Computed values

Formula  Space group  System  Theory  Remark  Result  observed
hexagonal AlZn3Ca2  P6_3/mmc  Mg_Zn defect, substitution level 1/18  DFT (r2SCAN)  -  unit-cell edge length a 5.638 Å; lattice parameter c 8.796 Å; average distance from the dopant site to its 12 nearest neighbors 3.069 Å; atomic volume change ΔΩ/Ω0 1.450 %  -
tetragonal Hf5Te4  I4/m  La_Hf defect (13-fold site), 10% La-doped  DFT (r2SCAN)  -  unit-cell edge length a 10.89 Å; lattice parameter c 3.903 Å; average distance from the dopant site to its 13 nearest neighbors 3.414 Å; atomic volume change ΔΩ/Ω0 6.280 %  -
Sn2Ge2SSe7  Pm  Ga substituting for Ge (next to 2 S and 4 Se), 1 in 4  rVV10  -  unit-cell edge length a 6.683 Å; lattice parameter b 3.842 Å; lattice parameter c 11.43 Å; average distance from the dopant site to its 6 nearest neighbors 2.644 Å; atomic volume change ΔΩ/Ω0 -1.687 %  -
RbLiBr2  Immm  -  DFT (r2SCAN)  -  unit-cell edge length a 4.303 Å; lattice parameter b 7.526 Å; lattice parameter c 15.58 Å  -
hexagonal SiO2  P6_322  Mg_Si defect, 25% Mg-doped  DFT (r2SCAN)  -  unit-cell edge length a 5.191 Å; lattice parameter c 9.359 Å; average distance from the dopant site to its 4 nearest neighbors 1.918 Å; atomic volume change ΔΩ/Ω0 16.08 %  -
tetragonal Cu2YbSi2  I4/mmm  -  DFT (r2SCAN)  -  unit-cell edge length a 3.960 Å; lattice parameter c 9.883 Å; volumetric mass density 7.635 g/cc; mean NN distance 2.488 Å; min. internuclear distance 2.333 Å  a = 3.923, c = 9.987 Å (ThCr2Si2 type, powder, 300 K, X-ray diffraction)
monoclinic Ba3Si2As4  C2/c  -  hybrid DFT (HSE06)  -  unit-cell edge length a 9.606 Å; lattice parameter b 17.56 Å; lattice parameter c 7.766 Å; volumetric mass density 4.621 g/cc; mean NN distance 2.676 Å; lattice angle β of the conventional cell 122.6 °  a = 9.538, b = 17.425, c = 7.701 Å (structure determination, on the paper's own axes)
tetragonal Mn2Rb3Br7  I4/mmm  -  DFT (r2SCAN)  not the ground state  unit-cell edge length a 5.356 Å; lattice parameter c 27.54 Å  -